DFT results

triclinic As₂Cu₇O₁₂ [P1̄]; r²SCAN; E_f: -0.91 eV atom⁻¹
monoclinic AuF₇Ru [P2₁/c]; r2SCAN+rVV10; mass density: 5.54 g/cm³; energy relative to the most stable decomposition products: 9 meV per atom
CrSnF7 [Cmme]; r2SCAN+U+rVV10; V/N: 11.5 Å^3/atom
cubic Ni₂O₄Sn [Fd3̄m]; HSE06; calculated bandgap: 2.21 eV
orthorhombic AlNaTe₂ [Pmc2₁]; r²SCAN; magnetic moment per atom: 0.00 Bohr magnetons per atom
triclinic As₄Br₂Hg₃O₁₂ [P1̄]; r2SCAN+rVV10; V/N: 15.6 Å^3/atom
MnVO3 [P-1]; r2SCAN+U; mass density: 4.82 g/cm³; energy relative to the most stable decomposition products: 11 meV per atom
orthorhombic HO₂Ti [Pnma]; r2SCAN+U; mass density: 3.61 g/cm³; energy relative to the most stable decomposition products: 69 meV per atom
Co₃SiW₂ Laves phase; r²SCAN; mass density: 13.40 g/cm³; energy relative to the most stable decomposition products: 24 meV per atom; cohesive energy per atom: 5.97 eV atom⁻¹; DOS at EF: 0.88 per eV per atom
hexagonal InNb₆Se₅Te₃(213̄0) slab [P6̄]; r²SCAN; specific surface energy: 0.75 J/m2
orthorhombic FeMo₃O₆ [Iba2]; r2SCAN+U; mass density: 6.09 g/cm³; energy relative to the most stable decomposition products: 96 meV per atom
FeBe2 [Fd-3m]; r²SCAN; magnetic moment per atom: 0.73 Bohr magnetons per atom; vs expt.: FeBe2 (P63/mmc): saturation moment per atom 0.6467 μB (5 K, magnetization)
TiMn7Co16Si8 [Fm-3m]; r²SCAN; compression modulus: 234 GPa
InGaSe [P-3m1]; r2SCAN+rVV10; E_f: -0.28 eV atom⁻¹
cubic manganese arsenide [Fm3̄m]; r²SCAN; max. atomic moment: 3.99 μB; saturation magnetic polarisation Js: 1.30 T; magnitude of the spin polarization at the Fermi level: 64 %; lowest energy among non-FM spin configurations, referenced to FM: 40 meV per magnetic atom; vs expt.: MnAs (NiAs type, P63/mmc): ordered moment 3.4 μB (for Mn); MnAs (hexagonal, P63/mmc): saturation magnetisation 0.842 T
Mn2SiTe4 [Pnma]; r2SCAN+rVV10; E_f: -0.34 eV atom⁻¹
orthorhombic FeMnSn [Cmcm]; r²SCAN; max. atomic moment: 3.69 μB; saturation magnetic polarisation Js: 0.00 T; magnitude of the spin polarization at the Fermi level: 0.00 %; lowest energy among non-FM spin configurations, referenced to FM: -8.1 meV per magnetic atom
Hg2CdTe2S [Cmc21]; r2SCAN+rVV10; calculated bandgap: 0.21 eV
orthorhombic Fe₄ScSi₂(100) slab [Pnnm]; r²SCAN; work function: 3.74 eV
B20 manganese monosilicide(100) slab; r²SCAN; specific surface energy: 1.86 J/m2
hexagonal Ge₃N₆W [P6̄m2]; r²SCAN; E_f: -0.22 eV atom⁻¹
tetragonal CuNi₄O₅ [I4/m]; r2SCAN+U; E_f: -1.10 eV atom⁻¹
tetragonal Mn₂Ti₄Y(110) slab [I4/mmm]; r²SCAN; specific surface energy: 1.52 J/m2
monoclinic manganese(VI) oxide [P2/c]; PBEsol; V/N: 10.0 Å^3/atom
trigonal Ag₂NbO₃ [P31m]; r²SCAN; magnetic moment per atom: 0.00 Bohr magnetons per atom
monoclinic GaMn₂Si [P2₁]; r²SCAN; E_f: -0.19 eV atom⁻¹
In2Si2O7 [C2/m]; AFQMC on cohesion (against r2SCAN); ΔE_coh (AFQMC − DFT): 0.03 eV atom⁻¹
Ba3HfSe5 [P-1]; r²SCAN; E_f: -2.08 eV atom⁻¹
YRhSb [Pnma]; r²SCAN; V/N: 21.2 Å^3/atom
tetragonal zinc diiodide [P4̄m2]; r²SCAN; magnetic moment per atom: 0.00 Bohr magnetons per atom
cubic CsLiSi₂ [Fd3̄m]; HSE06; calculated direct band gap: 1.17 eV; calculated Eg (with SOC): 1.17 eV
hexagonal HgNiO₂ [P6₃/mmc]; r2SCAN+U; E_f: -0.84 eV atom⁻¹